Simulation summary

At the PET-OMat-S (machine-learned potential) level, PbGa2 in Fd-3m, #227 shows a wavenumber of the lowest-lying optical phonon at the Brillouin zone centre (negative if imaginary) of 29.20 cm-1.
According to DFT-PBEsol, PdCoRu2Si8 in R3m, #160 has a cell volume per atom of 14.4 Å³/atom.
According to PET-OMat-S (machine-learned potential), VNbN2 in P-6, #174 (-1.5% isotropic strain within the (0001) plane) has a cell volume per atom of 9.7 Å³/atom.
According to r2SCANh, In2GaAlSb4 in R3m has a computed direct gap Eg,dir of 0.301 eV.
At the SevenNet-0 (machine-learned potential) level, Co2Mo in Fd-3m, #227 shows a formation energy of -0.07 eV/atom.
At the DFT-PBEsol level, Ge shows a cell volume per atom of 23.0 Å³/atom. As measured, Ge (Fd-3m) has a volume of 22.63 Å³/atom (diffraction).
At the DFT (LDA) level, zinc-blende SiGe in F-43m shows a compression modulus of 86 GPa.
At the GW (G0W0@PBE) level, Mg3SeTe2 in P-6m2, #187 shows a computed direct gap Eg,dir of 2.057 eV.
At the DFT-PBEsol level, Al6WTi in P4/mmm, #123 shows an electronic DOS in a window of about ±0.2 eV centered on the Fermi energy of 0.353 states/eV per atom, a G_Hill of 97.50 GPa, a Hill Young's modulus EH of 234.8 GPa, a second-order elastic constant C11 of 222.8 GPa, a second-order elastic constant C12 of 121.3 GPa and a second-order elastic constant C13 of 56.17 GPa.
According to DFT-PBE, NiPd2PtSi4 in Pm, #6 (-1% [100] uniaxial strain) has a computed band-gap energy of 0.00 eV.
According to DFT-HSE06, cubic PbCsBr3 (+1% isotropic strain within the (111) plane) has a computed direct gap Eg,dir of 2.310 eV.
At the DFT-PBE level, 2H-NbS2 in P63/mmc (at 6 GPa) shows an electronic DOS in a window of about ±0.2 eV centered on the Fermi energy of 0.834 states/eV per atom.
At the DFT-HSE06 level, ScCuO2 in R-3m, #166 (in the CuInO2 lattice) shows a computed direct gap Eg,dir of 3.814 eV. As measured, unstrained ScCuO2 (3-layer polytype, R-3m) has an optical gap of 3.88 eV (powder, UV-vis absorption spectra).
According to PBE+D3(BJ), hexagonal Li3Sb in P63/mmc has a computed band-gap energy of 0.48 eV. Experiment gives it a band gap of 1.0 eV (hexagonal, n-type).
According to SCAN, CuAu-ordered GaSb0.5As0.5 (+1.6% isotropic strain within the (110) plane) has a strain energy per atom of 5.026 meV atom⁻¹ and an average in-plane stress (σxx + σyy)/2 (tensile > 0) of 1.585 GPa.
According to DFT-PBEsol, Ge5SiN8 in F-43m (+4.5% uniaxial strain along [111]) has a me* of 0.40 mₑ.
At the DFT-PBE level, Ga4N3As in Amm2, #38 (at 1.5 GPa) shows a cell volume per atom of 14.3 Å³/atom.
At the PET-OMat-S (machine-learned potential) level, TaWMo2P4 in Pmm2 (-0.8% biaxial strain in the (001) plane) shows a cell volume per atom of 14.8 Å³/atom.
At the DFT-r2SCAN level, SnCdAs2 in R-3m, #166 shows a cell volume per atom of 22.8 Å³/atom.
According to DFT-PBE, TiZrHfN3 in I4mm, #107 (+0.75% isotropic strain within the (100) plane) has an electronic DOS in a window of about ±0.2 eV centered on the Fermi energy of 0.349 states/eV per atom.
At the PET-OMat-S (machine-learned potential) level, ordered Ga0.6Al0.4As0.6Sb0.4 in I-4m2, #119 (+0.75% [110] uniaxial strain) shows a cell volume per atom of 26.3 Å³/atom.
According to DFT-PBEsol, Fe3NiP in Pm-3m has a crystallographic density Dx of 6.323 g/cc, an average nearest-neighbor distance ⟨dNN⟩ of 2.205 Å, a unit-cell parameter a of 4.073 Å and an average nearest-neighbor distance at the 6-coordinate P site of 2.036 Å.
According to DFT-PBE, rhombohedral AlBiO3 in R3c has a me* of 0.40 mₑ.
According to LAK, MnKP in P4/nmm, #129 (remark: not the ground state) has an electronic DOS in a window of about ±0.2 eV centered on the Fermi energy of 0.580 states/eV per atom, a DOS spin polarization near EF of 11.52 % and a maximum site-projected spin moment of 3.011 Bohr magnetons. Measurements on it find an ordered moment of 3.96 μB (powder, for Mn, 12 K, neutron diffraction).